First-principles data

compound  space group  case  functional  remark  result  measured
Na4HgAs2  R-3m  -  PET-OMat-S (machine-learned potential)  -  bulk modulus 21 GPa  -
Pb2ZrTiO6  P4mm  -  r²SCAN  -  mean atomic volume 13.7 Å³/atom  -
InAl3P2As2  Pmm2  +0.8% [100] uniaxial strain  PBE  -  hole effective mass mh* harmonically averaged over directions 0.252 m0; energy relative to the unstrained structure 0.472 meV atom⁻¹; tension-positive uniaxial stress 0.815 GPa  -
Si3GeO8  Pmmm  -  PBE0@PBE  -  calculated E_gap 6.88 eV  -
2H-InAs  -  -  MS2  doubtful: the gap is so narrow that the bands may be crossed or inverted  calculated minimum vertical band gap 0.034 eV  InAs (wurtzite, P63mc): band gap 0.48 eV (nanostructure, 10 K, polarized photocurrent spectroscopy)
half-Heusler LuPtSb  F-43m  -  PBE0  -  calculated minimum vertical band gap 1.300 eV  -
Li2TaNbO6  C2  +1% [010] uniaxial strain  HSE06@PBE  -  calculated E_gap 5.76 eV  -
LiCuBr2  -  nanosheet, ΔL/L0 = +1% along the in-plane direction orthogonal to a shortest lattice vector, other dimensions clamped  HSE06+D3(BJ)  doubtful: the reference from which the result counts may be unsound  ionization potential (IP) 6.75 eV  -